Q: What does PET-MAD-S 1.6+D3(BJ) (machine-learned potential) give for alpha-As2Te3 (+1% axial strain in the [001] direction)?
A: The volume is 29.5 Å³/atom.
In the lab, unstrained As2Te3 (C2/m) shows a volume of 28.45 Å³/atom (diffraction).